Calculated properties

B3LYP run on Eu3 S4 (I-43d) finished: net moment = 2.71 μB per atom
SCAN, Reuss's bound, as under hydrostatic pressure run on paraguanajuatite (Bi2Se3) finished: bulk modulus = 21 GPa [experimental value: bulk modulus 32.9 GPa (powder, equation-of-state fit)]
rev-vdW-DF2 run on Ta2AlC MAX phase (remark: the same as without the splitting, since it is a metal in rev-vdW-DF2) finished: highest phonon at Γ with LO-TO splitting = 666 cm⁻¹
DFT (LDA) run on hexagonal close-packed Re finished: isotropic shear modulus = 194 GPa, isotropic Young's modulus = 502 GPa, isotropic Poisson's ratio = 0.295, elastic constant C11 = 676 GPa, elastic constant C12 = 302 GPa, elastic constant C13 = 244 GPa [experimental value: shear modulus 178.6 GPa, Young's modulus 463 GPa, Poisson's ratio 0.296 (polycrystal, 293 K), C11 612.5 GPa (single crystal, 300 K), C12 270 GPa (single crystal, 300 K), C13 206 GPa (single crystal, 298 K)]
OFR2 run on NaCl-type YbSe finished: isotropic shear modulus = 46.2 GPa, isotropic Young's modulus = 110 GPa, isotropic Poisson's ratio = 0.186, elastic constant C11 = 160 GPa, elastic constant C12 = 7.1 GPa, elastic constant C13 = 7.1 GPa
vdW-DF-cx run on cubic Laves phase NbCo2 finished: lattice constant a = 6.655 Å [experimental value: a = 6.74 Å (Cu2Mg type (C15))]
PBE0 run on H9 K2 Re1 (P-62m) finished: calculated least direct gap = 7.28 eV
vdW-DF2 run on PbCrO4 (P21/c) finished: isotropic shear modulus = 18.6 GPa, isotropic Young's modulus = 48.8 GPa, isotropic Poisson's ratio = 0.311, elastic constant C11 = 92.0 GPa, elastic constant C12 = 19.0 GPa, elastic constant C13 = 26.1 GPa
PBE+D3 run on Br1 F1 Pb1 (P4/nmm) finished: energy of formation = -1.69 eV per atom
HSE06+D3 run on chalcopyrite CuInTe2 finished: calculated least direct gap = 1.21 eV [experimental value: band gap 1.06 eV]
B3LYP run on B2 Bi2 O7 Zn1 (Pba2), r2SCAN-optimized structure finished: calculated band gap = 4.16 eV [experimental value: B2 Bi2 O7 Zn1 (phase not stated): band gap 3.03 eV]
HSEsol run on Co3 S2 Sn2 (R-3m) finished: net moment = 0.43 μB per atom [experimental value: saturation moment per atom 0.1314 μB (single crystal, magnetisation)]
vdW-DF-cx run on tetragonal ZnF2 (remark: without LO-TO splitting) finished: top optical phonon = 502 cm⁻¹ [experimental value: highest zone-centre phonon 522 cm⁻¹ (rutile, single crystal, B2g mode)]
DFT (r2SCAN) run on B10 Ba2 O17 (P-1) finished: energy of formation = -2.76 eV per atom
revPBE+D3 run on cubic SiP2O7 (Pa-3) (remark: without LO-TO splitting) finished: top optical phonon = 1317 cm⁻¹ [experimental value: highest zone-centre phonon 1234 cm⁻¹ (cubic, polycrystal, Ag mode, Raman spectroscopy)]
HSE06+D3 run on 3R-ZrCl2 finished: lattice constant a = 3.345 Å, lattice constant c = 18.903 Å [experimental value: a = 3.382, c = 19.38 Å (diffraction)]
r²SCAN0 run on Cs2 F6 Hf1 (P-3m1) finished: calculated band gap = 10.89 eV
DFT-PBE run on rhombohedral B4C finished: bulk modulus = 226 GPa [experimental value: bulk modulus 255 GPa]
hybrid DFT (HSE06) run on Cs1 Cu1 S6 (P-1), geometry: r2SCAN-rVV10 finished: calculated band gap = 1.86 eV [experimental value: band gap 2.2 eV]
PET-OMat (a learned potential that was trained on PBE), at its own relaxed structure and not DFT's run on B4 Ce1 (P4/mbm) finished: volume = 10.5 Å³ per atom [experimental value: volume 10.62 Å³/atom (diffraction)]
hybrid DFT (HSE06) run on Ga2 Mg1 S4 (C2/c) finished: calculated band gap = 3.21 eV
revTPSS run on argyrodite Ag8GeS6 (remark: it relaxed far from the starting structure) finished: energy of formation = -0.07 eV per atom [experimental value: formation enthalpy -288 kJ/mol, or -0.199 eV per atom (at 298 K, by electromotive force measurements)]
hybrid DFT (HSE06) run on rock-salt YN (Fm-3m), r2SCAN-optimized structure finished: calculated least direct gap = 1.56 eV [experimental value: smallest direct gap 1.45 eV (powder, optical absorption edge)]
rVV10 run on Al1 Zr3 (Pm-3m) finished: energy of formation = -0.29 eV per atom